Calculated properties

alpha-Zr [P63/mmc] by DFT (PBEsol) => density of states within about 0.2 eV of the Fermi level 1.014 states/eV per atom, Drude plasma energy (mean over directions) 4.151 eV, Drude plasma energy (in the basal plane) 3.965 eV, Drude plasma energy (along c) 4.500 eV, resistivity times mean free path, ρλ (mean over directions) 12.44 10⁻¹⁶ Ω m², resistivity times mean free path, ρλ (in the basal plane) 14.87 10⁻¹⁶ Ω m²
trigonal ZrNb2C3 [P-3m1], lattice fixed to that of TaNb2C3 by DFT (LDA) => density of states within about 0.2 eV of the Fermi level 0.304 states/eV per atom
MgCuP [P63/mmc] by PBE+D3(BJ) => density of states within about 0.2 eV of the Fermi level 0.115 states/eV per atom
trigonal LiTiSe2 [P-3m1], lattice fixed to that of LiTiS2 by DFT (PBEsol) => density of states within about 0.2 eV of the Fermi level 0.429 states/eV per atom, mean Fermi velocity 4.559 10⁵ m/s, Drude plasma energy (mean over directions) 4.168 eV, Drude plasma energy (in the basal plane) 4.654 eV, Drude plasma energy (along c) 2.965 eV, resistivity times mean free path, ρλ (mean over directions) 13.97 10⁻¹⁶ Ω m²
TiPd2 [I4/mmm] by DFT (PBEsol) => density of states within about 0.2 eV of the Fermi level 0.673 states/eV per atom, mean Fermi velocity 3.370 10⁵ m/s
Ti2CAl MAX phase by DFT (PBEsol) => density of states within about 0.2 eV of the Fermi level 0.341 states/eV per atom
rhombohedral AlBNSb [R3m], lattice fixed to that of AlBNAs by DFT (LDA) => density of states within about 0.2 eV of the Fermi level 0.147 states/eV per atom
trigonal Hf2ZrCN2 [P3m1] by DFT (r2SCAN) => density of states within about 0.2 eV of the Fermi level 0.259 states/eV per atom, Drude plasma energy (mean over directions) 6.608 eV, Drude plasma energy (in the basal plane) 6.898 eV, Drude plasma energy (along c) 5.986 eV, resistivity times mean free path, ρλ (mean over directions) 10.09 10⁻¹⁶ Ω m², resistivity times mean free path, ρλ (in the basal plane) 9.296 10⁻¹⁶ Ω m²
trigonal AuAg2Sn [P3m1] by SCAN => density of states within about 0.2 eV of the Fermi level 0.274 states/eV per atom
body-centered cubic K by WC => density of states within about 0.2 eV of the Fermi level 0.740 states/eV per atom, mean Fermi velocity 8.278 10⁵ m/s
Li [Fm-3m] by vdW-DF2 => density of states within about 0.2 eV of the Fermi level 0.492 states/eV per atom, mean Fermi velocity 7.866 10⁵ m/s, shear modulus (Hill average) 5.79 GPa, Young's modulus (Hill average) 15.42 GPa, elastic constant C11 17.09 GPa, elastic constant C12 14.39 GPa; vs lab value: Li (bcc, Im-3m): shear modulus 4.3 GPa, Young's modulus 11.7 GPa
cubic AuCuIn [F-43m] by DFT (r2SCAN) => density of states within about 0.2 eV of the Fermi level 0.378 states/eV per atom, mean Fermi velocity 11.42 10⁵ m/s, Drude plasma energy (mean over directions) 8.408 eV, resistivity times mean free path, ρλ (mean over directions) 8.418 10⁻¹⁶ Ω m²
beta′-AuZn by DFT (r2SCAN) => density of states within about 0.2 eV of the Fermi level 0.209 states/eV per atom
AlB2-type ZrB2, -1% biaxial strain parallel to (10-10) by DFT (PBEsol) => density of states within about 0.2 eV of the Fermi level 0.102 states/eV per atom, Drude plasma energy (mean over directions) 4.483 eV, resistivity times mean free path, ρλ (mean over directions) 22.65 10⁻¹⁶ Ω m², energy relative to the unstrained cell 3.944 meV/atom, mean in-plane stress, positive in tension -6.423 GPa
NiAs-type PtSn [P63/mmc] by revPBE => density of states within about 0.2 eV of the Fermi level 0.356 states/eV per atom, mean Fermi velocity 10.59 10⁵ m/s
Cu, -0.8% biaxial strain parallel to (001) by DFT (PBE) => density of states within about 0.2 eV of the Fermi level 0.303 states/eV per atom, mean Fermi velocity 10.92 10⁵ m/s, Drude plasma energy (mean over directions) 8.950 eV, Drude plasma energy (in the basal plane) 8.946 eV, Drude plasma energy (along c) 8.957 eV, resistivity times mean free path, ρλ (mean over directions) 6.736 10⁻¹⁶ Ω m²; vs lab value: unstrained Cu (Fm-3m): plasma energy 8.8 eV (Drude fit to optical data), plasma energy 8.88 eV (Drude fit to measured dielectric function)